Simulation summary

NaAgIn₂Te₄(100) surface (space group #121), 12.8 Å film | HSE06 | nearest-neighbor distance averaged over all atoms 2.780 angstrom | film thickness t from the outermost nuclear positions 13.29 angstrom | shortest interatomic contact 2.623 angstrom
ordered In₀.₅Ga₀.₅F₃(112̄0) surface (space group #148), 10.3 Å film | PBEsol | surface energy 0.69 J/m^2
ScSb5Se6Te3 (space group Cm) | r2SCAN+D3(BJ) | directional harmonic mean hole mass ⟨1/m_h*⟩⁻¹ 0.266 m_e
HfPtSi (space group #62), Sb replacing Si (Sb_{Si}), 1 in 8 | r2SCAN+D3(BJ)-ATM (remark: doubtful: it includes the strain energy of another functional's geometry) | substitution energy 1.95 eV
SrZnO2 (space group Pnma) | r2SCAN+D4 | calculated min. direct gap 2.813 eV [experiment: SrZnO2 (Pnma): band gap 3.95 eV (nanostructure, optical absorption edge)]
K₂CdGeSe₄, (100)-oriented slab, about 8 Å thick (on the ordered crystal's own axes), with S for the outermost Se | PBEsol | electron affinity χ 3.89 eV
Ru₃IrS₈ (space group #148) | revTPSS (remark: doubtful: it includes the strain energy of another functional's geometry) | enthalpy of formation -0.46 eV atom⁻¹
Co₂CuAl₂(110) surface (space group #139), 8.0 Å film | vdW-DF2 (remark: doubtful: it includes the strain energy of another functional's geometry) | surface energy 1.15 J/m^2